PBE predicts that Pb$_2$TiMnO$_6$ in P4/mmm, no. 123 (under biaxial strain of +1% in the (001) plane) has a strain component in the direction normal to (001) of -0.814 %.

r2SCAN predicts that Mn$_2$FeVO$_6$ in P-1, no. 2 has a maximum site-projected spin moment of 4.450 Bohr magnetons.

PBE gives Fe$_3$Ni$_3$Si$_2$ in Pmmm, no. 47 a mean atomic volume of 11.2 Å³/atom.

LDA gives HfPtSe$_4$ in P-3m1, no. 164 (under biaxial strain of -2.25% in the (0001) plane) (remark: doubtful: the gap is so narrow that the bands may be crossed or inverted) a calculated minimum direct band gap of 1.003 eV.

PBE predicts that Ti$_2$NbN$_3$ in P-3m1, no. 164 ([0001] axis strained by +1.5%, remaining dimensions unchanged) has an average DOS within approximately ±0.2 eV of the Fermi level of 0.460 states/eV per atom, an E(ε) − E(0) of 3.059 meV atom⁻¹ and a uniaxial stress (+ tensile, − compressive) of 6.751 GPa.

SevenNet-l3i5 (machine-learned potential) gives Hf$_4$PtZn in C2/m, no. 12 (remark: without LO-TO splitting) an ω$_{max}$(Γ) of 161 1/cm.

PBE gives bcc Nb a mean atomic volume of 18.1 Å³/atom. Measurements on Nb (Im-3m) find a volume of 17.98 Å³/atom (diffraction).

LDA predicts that cubic RbMnF$_3$ ([110] axis strained by +3%, remaining dimensions unchanged) (remark: doubtful) has an E(ε) − E(0) of 4.352 meV atom⁻¹.

PBEsol gives ordered Hg$_{0.25}$Cd$_{0.75}$S in Pm, no. 6 (P = 4.5 GPa) (remark: doubtful) a direction-averaged optical dielectric constant of 7.329 and an orientationally averaged refractive index in the long-wavelength limit of 2.707.

PBEsol gives tetragonal SrTiO$_3$ in I4/mcm, no. 140 (under biaxial strain of +1.5% in the (001) plane) a length of lattice vector a of 5.578 Å, a cell length c of 7.740 Å, a density ρ of 5.060 g cm⁻³, an average nearest-neighbor distance of 2.102 Å, a shortest O–neighbor distance in the first coordination shell of 1.935 Å and a longest center-to-vertex distance in the O coordination polyhedron of 1.975 Å. As measured, unstrained SrTiO3 (I4/mcm) has a = 5.507, c = 7.796 Å (50 K). As measured, unstrained SrTiO3 (perovskite, Pm-3m) has a density of 5.12 g/cm³ (from unit-cell volume).

MACE-MPA-0 (machine-learned potential) predicts that In2AlAs3 in Cm (Cm order) has a bulk modulus B of 59 GPa.

PBE gives Au$_5$Sn in R32, no. 155 (under biaxial strain of +1.5% in the (0001) plane) an average DOS within approximately ±0.2 eV of the Fermi level of 0.308 states/eV per atom.